At the r2SCAN+rVV10 level, Ga6InP7 in R3m (biaxially strained by +2% in the (0001) plane, cell otherwise fixed) shows a calculated smallest direct gap of 1.344 eV.

According to WC, CaIn2Se4 in I422 has a calculated smallest direct gap of 1.600 eV.

According to TASK, HfZnF6 in R-3 has a calculated smallest direct gap of 8.482 eV.

According to GW (G₀W₀@PBEsol), La2SiO5 in I4_1/amd has a calculated smallest direct gap of 4.027 eV.

According to GW (G₀W₀@PBEsol), PbBaSr2Te4 in P2/m has a calculated smallest direct gap of 2.737 eV.

At the HSE06 level, Al4InSb3As2 in I-4m2 shows a calculated smallest direct gap of 1.614 eV, a hole mass (harmonic mean over directions) of 0.200 m_e, a shear modulus (Hill average) of 34.04 GPa, a Young's modulus (Hill average) of 85.82 GPa, an elastic constant C11 of 111.7 GPa and an elastic constant C12 of 24.07 GPa.

At the r2SCAN level, In5P3AsSb in Cm shows a calculated smallest direct gap of 0.301 eV.

At the DD-r2SCANH level, ordered Ga0.5Al0.5N in R3m (pressure: 6 GPa) shows a calculated smallest direct gap of 4.872 eV.

In the lab, MgGeO3 (Pbca) shows an optical gap of 5.68 eV (polycrystal, 295 K, diffuse reflectance). At the DD-r2SCANH+SOC level, CaIrO3-type MgGeO3 shows a calculated smallest direct gap of 6.221 eV.

At the LDA level, TiSiO4 in I-4 shows a calculated smallest direct gap of 4.363 eV.

According to HSE06, In3GaTeS3 in Pm (+0.5% biaxial strain in the (001) plane) has a calculated smallest direct gap of 2.058 eV.

According to MVS, Bi2ScSbS6 in P1 (uniaxial strain ∥ [001]: +1.2%) has a calculated smallest direct gap of 2.341 eV.